| Crystal | Symmetry | Case | experimental value | Functional | Remark | Result |
|---|---|---|---|---|---|---|
| Co21Mn2B6 | Fm-3m | Pd_Co (12-fold site), 1 in 21 | - | GGA-PBEsol | - | density of states within about 0.4 eV of the Fermi level 1.133 states/eV per atom; spin polarisation near the Fermi level -20.40 %; net spin moment of the cell 24.17 μB; largest spin moment on one atom 2.515 μB |
| SbTe2I | Pmma | - | - | r2SCAN+D3(BJ) | doubtful | density of states within about 0.4 eV of the Fermi level 0.295 states/eV per atom |
| Al4PAs3 | Cm | - | - | PBE+D3 | - | formation energy -0.5 eV/atom |
| β-GaInO3 | - | - | band gap = 3.3 eV (β-Ga2O3 type, approximate) | GGA-PBEsol | - | calculated band gap 1.6 eV |
| ZnCdSe2 | P3m1 | (11-20)-oriented surface, 8.1 Å film | bulk ZnCdSe2 (alloy, F-43m): band gap = 2.1 eV (experimental value quoted from Adachi's 2009 compilation) | HSE06@PBE | - | calculated smallest direct gap 2.759 eV |
| PtPdAuIn | Pmm2 | (110) surface, 7.1 Å film | - | PET-MAD-S 1.6 (machine-learned potential) | - | surface energy 1.1 J/m2 |
| r-BN | R3m | sheet, 4 layers | BN (hexagonal (layered), P63/mmc): smallest direct gap = 6.42 eV (film, 300 K, photocurrent excitation spectroscopy) | DFT-LDA | - | calculated smallest direct gap 4.136 eV |
| W2GeSi3 | Cmmm | - | - | r²SCAN | - | density of states within about 0.4 eV of the Fermi level 0.124 states/eV per atom |
| rutile SnO2 | - | (100)-oriented surface, 9.5 Å film | - | DFT-LDA | doubtful: it includes the strain energy of another functional's geometry | surface energy 1.6 J/m2 |
| TiSi | Cmmm | Ge substituting for Si, under +1.2% of biaxial strain in the (100) plane, 25% Ge | - | GGA-PBE | - | density of states within about 0.4 eV of the Fermi level 0.597 states/eV per atom |
| AlN | - | (11-20) film, about 11 Å thick | - | GGA-PBE | - | lattice constant a 5.028 Å; lattice constant b 5.432 Å; mean distance to the nearest neighbour 1.863 Å; height between the outermost atoms 9.367 Å |
| SiGe | Cmc21 | - | - | GGA-PBE | - | volume 22 Å³/atom |
| In5As4Sb | R3m | - | - | SevenNet-0 (machine-learned potential) | - | formation energy -0.2 eV/atom |
| Cu2As | P4/nmm | (001)-oriented surface, 5.9 Å film | - | GGA-PBE | - | mean distance to the nearest neighbour 2.588 Å; distance between the film's outermost nuclei 3.734 Å; shortest distance between two atoms 2.546 Å |
| WGe2 | I4/mmm | (001)-oriented surface, 4.1 Å film | - | GGA-PBE | - | surface energy 1.4 J/m2 |
| Ti3Ta | Fm-3m | - | - | EAM (force field) | - | volume 18 Å³/atom |
| LiCuIn2Te4 | I-4 | - | - | GGA-PBEsol | - | volume 31 Å³/atom |
| Sn2VNb5 | P-4m2 | - | - | AM05 | - | calculated band gap 0.0 eV |
| In3GaTe2Se2 | C2 | (100) surface, 12.2 Å film | - | DFT-LDA | doubtful: the cells may differ in a second way, such as a distortion that only some of them made, so their differences needn't come from the stated change | ionization potential 5.2 eV |
| wurtzite MgTe | - | - | band gap = 3.49 eV (β, wurtzite, direct) | LAK | - | calculated smallest direct gap 3.452 eV |
| BiSbSeTe2 | R3m | I_Te (next to 3 Bi), under +1.5% of biaxial strain in the (0001) plane, 7.14% I | - | PBE+D3(BJ) | - | lattice constant a 4.306 Å; lattice constant c 29.06 Å; mean distance from the doped site to its 3 nearest neighbours 3.220 Å; change in volume per atom 0.103 % |
| AlSb | - | (110)-oriented surface, 17.5 Å film | electron affinity = 3.65 eV (single crystal, (110) face, photoelectric threshold minus gap) | optB86b-vdW | - | electron affinity 4.3 eV |
| 2H-ZnS | - | (10-10)-oriented surface, 16.7 Å film | - | GGA-PBEsol | doubtful: it includes the strain energy of another functional's geometry | surface energy 0.5 J/m2 |
| CdTl2GeTe4 | I-42m | (100)-oriented surface, 4.2 Å film | - | GGA-PBEsol | - | surface energy 0.2 J/m2 |
| NaLuS2 | R-3m | (11-20) surface, 5.8 Å film | - | r²SCAN | - | ionization potential 4.8 eV |
| Zn5SeTe4 | R3m | (11-20)-oriented surface, 6.4 Å film | - | GGA-PBEsol | - | surface energy 0.3 J/m2 |
| L10 NiFe | - | (110)-oriented surface, 7.0 Å film | - | r²SCAN | - | magnetic moment 1.8 μB/atom |
| fluorite CdF2 | Fm-3m | (110) surface, 21.0 Å film | bulk CdF2 (Fm-3m): smallest direct gap = 8.4 eV | DFT-LDA | - | calculated smallest direct gap 2.771 eV |
| rutile MgF2 | P42/mnm | (001) surface, 6.2 Å film | bulk MgF2 (P42/mnm): optical gap = 11.8 eV (single crystal) | GGA-PBE | - | calculated smallest direct gap 6.155 eV |
| Suzuki-type MnNa6Cl8 | - | - | - | HSE | - | calculated band gap 5.2 eV |
| CsCl-type AlRu | - | (110)-oriented surface, 10.5 Å film | - | GGA-PBE | - | work function 4.7 eV |
| In5NP2As2 | R3m | - | - | GGA-PBE | - | lattice constant a 4.157 Å; lattice constant c 51.09 Å; density 5.210 g/cm³; mean distance to the nearest neighbour 2.486 Å; shortest distance between two atoms 2.185 Å |